{"compound": "DyMoO4Br", "space_group": "P-1", "method": "r2SCAN+rVV10", "ΔH_f [eV/atom]": -2.67}
{"compound": "Sc5O3N3", "space_group": "Cmcm", "method": "DFT (r2SCAN)", "modulus of rigidity [GPa]": 81, "Young's modulus E [GPa]": 214}
{"compound": "FeGe3", "space_group": "P-1", "method": "DFT (r2SCAN)", "largest atomic magnetic moment [μ_B]": 1.19, "spontaneous magnetization [T]": 0.00, "abs((N_↑ − N_↓)/(N_↑ + N_↓)) at E_F [%]": 0.00, "energy of the lowest non-ferromagnetic order relative to the ferromagnetic state [meV per magnetic atom]": -32}
{"compound": "InSe", "space_group": "P-3m1", "method": "r2SCAN+rVV10", "ΔH_f [eV/atom]": -0.65, "observed": "InSe (phase not stated): formation enthalpy = -28 kcal/mol (298 K)"}
{"compound": "sodium orthoniobate", "space_group": "C2/m", "system": "ion: Na, by: interstitial, directions: 1", "method": "a learned potential (on structures that it relaxed and DFT didn't)", "sodium interstitial migration energy along the most favorable pathway (machine-learning potential) [eV]": 0.29}
{"compound": "KNa3GeNb2TeO12", "space_group": "R3", "method": "DFT (r2SCAN)", "net magnetization [μB per atom]": 0.00}
{"compound": "Cs7CuPt4Br8Cl16", "space_group": "Cm", "method": "HSEsol", "net magnetization [μB per atom]": 0.00}
{"compound": "Ca6Bi2S9", "space_group": "P-3m1", "system": "neutral S vacancy (V_{S})", "method": "r2SCAN+rVV10", "change in net magnetic moment per vacancy [μ_B]": 0.00}
{"compound": "Cd4SiTe6", "space_group": "Cc", "method": "r2SCAN+rVV10", "net magnetization [μB per atom]": 0.00}
{"compound": "La2Y3Ge3", "space_group": "P63/mcm", "method": "DFT (r2SCAN)", "ΔH_f [eV/atom]": -0.84}
{"compound": "Ba2AgO3", "space_group": "C2/m", "method": "r2SCAN+rVV10", "mean atomic volume [Å³ per atom]": 17.9}
{"compound": "Ni2Pt3Au2", "space_group": "I4/mmm", "method": "DFT (r2SCAN)", "mean atomic volume [Å³ per atom]": 14.7}
{"compound": "Li7AlNb2O10", "space_group": "P-1", "method": "DFT (r2SCAN)", "ΔH_f [eV/atom]": -2.68}
{"compound": "Ag6MgF12", "space_group": "R-3", "method": "DFT (r2SCAN)", "largest atomic magnetic moment [μ_B]": 0.42, "spontaneous magnetization [T]": 0.17, "abs((N_↑ − N_↓)/(N_↑ + N_↓)) at E_F [%]": 100, "energy of the lowest non-ferromagnetic order relative to the ferromagnetic state [meV per magnetic atom]": 5}
{"compound": "Hf3Zr4TaC4N4", "space_group": "I4/mmm", "system": "pH: 7", "method": "a Pourbaix diagram (r2SCAN, with tabulated energies of ions and oxides)", "Pourbaix decomposition energy at pH 7 and 0 V [eV/atom]": 1.84, "fraction of atoms, not counting oxygen and hydrogen, that pass into solution or the gas phase at pH 7 and a potential of 0 V [%]": 50, "Pilling–Bedworth ratio for the O-containing solids formed at pH 7 and 0 V": 1.5}
{"compound": "Al7RuSi16O42(O2)3", "space_group": "P1", "method": "r2SCAN+rVV10", "remark": "the magnetic order is undecided", "largest atomic magnetic moment [μ_B]": 1.32, "spontaneous magnetization [T]": 0.04, "energy of the lowest non-ferromagnetic order relative to the ferromagnetic state [meV per magnetic atom]": 0.0}